DFT results

Calculations on the (111) surface plane of tetragonal Al2FeGe (space group P42/mnm) with r²SCAN yield a vacuum work function of 4.3 eV.
Calculations on tetragonal HfFeMnN3 (space group I4/mmm) with r²SCAN yield an atomic volume of 11 Å³ per atom.
With r²SCAN, we obtain for orthorhombic Sc2Ba3P4 (space group Pnma) a net magnetization of 0.0 μB per atom.
With r2SCAN+U+rVV10, we obtain for monoclinic Co8Mg3LiCsSi16O40F8 (space group C2) (remark: the magnetic order is undecided) a site magnetic moment (max.) of 2.63 μB, a volume magnetization μ0M of 0.29 T and a lowest energy among non-FM spin configurations, referenced to FM of 0.0 meV per magnetic atom.
Calculations on cubic Ni3CoFe4 (space group Im-3m) with r²SCAN yield an atomic volume of 11 Å³ per atom.
With a test of r2SCAN+U's magnetic order (no splitting calculated), we obtain for iron(II) orthosilicate spinel an average altermagnetic spin splitting (HSE06) of 0.000 eV.
With r²SCAN, we obtain for orthorhombic InRh2Sb (space group Pmn21) a shear modulus G of 42 GPa and an elastic modulus of 113 GPa.
Calculations on monoclinic MgSr3GeP4 (space group C2) with r²SCAN yield a formation enthalpy of -1.0 eV/atom.
Calculations on tetragonal AgPtPd2Ni2 (space group P4/mmm) with r²SCAN yield an atomic volume of 14 Å³ per atom.
Calculations on tetragonal WSnO5 (space group P4/nmm) with r2SCAN+rVV10 yield a net magnetization of 0.0 μB per atom.
With r²SCAN, we obtain for MnOs (space group Pm-3m) an electronic DOS g(EF) of 0.43 per eV per atom.
With r²SCAN, we obtain for LuGaO (space group R-3m) an atomic volume of 17 Å³ per atom.
Calculations on cubic Ru2TiAlSr3KO12 (space group Fd-3m) with r²SCAN yield a mass per unit volume of 5.50 g/cm3, an energy above the convex hull of competing phases of 6 meV atom⁻¹ and an E_coh per atom of 5.58 eV/atom.
With r²SCAN, we obtain for thorite (thorium(IV) silicate) a formation enthalpy of -3.6 eV/atom. As measured, it has a formation enthalpy of -2144 kJ/mol (powder, 298 K, oxide melt solution calorimetry).
With LDA against the same mixture relaxed again, we obtain for tetragonal TiCaSrO4 (space group P4/nmm) (compare: mixture) a LDA energy relative to the mixture of competing phases of 51 meV atom⁻¹.
With r²SCAN, we obtain for LaFeSiH (space group Pnma) a net magnetization of 0.0 μB per atom.
With r2SCAN+U, we obtain for the (11-26) surface plane of LiNbO3-type nickel titanium trioxide (remark: may be polar) a surface energy γ of 1.6 J/m².
Calculations on rhombohedral WTi3N6 (space group R3) with r²SCAN yield an atomic volume of 11 Å³ per atom.
With r²SCAN, we obtain for tetragonal Cu3YO6 (space group I41/a) a mass per unit volume of 5.54 g/cm3, an energy above the convex hull of competing phases of 71 meV atom⁻¹ and an E_coh per atom of 4.71 eV/atom.
Calculations on orthorhombic ScMnN2 (space group Pmc21) with r²SCAN yield a mass per unit volume of 5.07 g/cm3, an energy above the convex hull of competing phases of 17 meV atom⁻¹, an E_coh per atom of 5.58 eV/atom and an electronic DOS g(EF) of 0.04 per eV per atom.
With r2SCAN+rVV10, we obtain for monoclinic SnAs (tin monoarsenide) (space group C2/m) (non-spin-polarized) an atomic volume of 28 Å³ per atom.
Calculations on orthorhombic Ir6MnW5 (space group Pmm2) with r²SCAN yield a site magnetic moment (max.) of 3.42 μB, a volume magnetization μ0M of 0.00 T, an abs(P(EF)) of 0.00 % and a lowest energy among non-FM spin configurations, referenced to FM of -202 meV per magnetic atom.
Calculations on trigonal ZnGaCN3 (space group P3m1) with r2SCAN+rVV10 yield a mass per unit volume of 4.53 g/cm3, an energy above the convex hull of competing phases of 65 meV atom⁻¹ and an E_coh per atom of 4.75 eV/atom.
With r2SCAN+U, we obtain for hexagonal lutetium manganite (space group P63cm) (remark: the magnetic order is undecided) a site magnetic moment (max.) of 3.27 μB, a volume magnetization μ0M of 0.26 T and a lowest energy among non-FM spin configurations, referenced to FM of -29 meV per magnetic atom. In experiments on it, the ordered moment is 3.3 μB (for Mn, 10 K, neutron powder diffraction).
With rev-vdW-DF2, we obtain for WO2 (space group P63/mmc) an atomic volume of 12 Å³ per atom. In experiments on WO2 (P21/c), the volume is 11.09 Å³/atom (diffraction).
Calculations on monoclinic ReRuO4 (space group P21) with r²SCAN yield a formation enthalpy of -1.4 eV/atom.
With r2SCANh, we obtain for monoclinic Be7Mg3H20 (space group Pc) a mean ΔE for complete H2 loss of 0.45 eV per molecule and a relative mass loss Δm/m0 on full H2 removal of 12.91 %.
With DD-r2SCANH, we obtain for cubic Li4Si3B4F28 (space group I-43m) a calculated energy band gap of 14.8 eV.
With r2SCAN+rVV10, we obtain for Ca3Sb2As4 (space group C2/m) a mass per unit volume of 4.80 g/cm3, an E_coh per atom of 3.53 eV/atom and an electronic DOS g(EF) of 0.009 per eV per atom.
With HSE06, we obtain for cubic NiBi12O20 (space group I23) an atomic volume of 16 Å³ per atom.
Calculations on Ba6AuScHf2Ge2O18 (space group I4/mmm) with r²SCAN yield a net magnetization of 0.0 μB per atom.
With r2SCAN+rVV10, we obtain for TaSe (space group R-3m) a net magnetization of 0.0 μB per atom.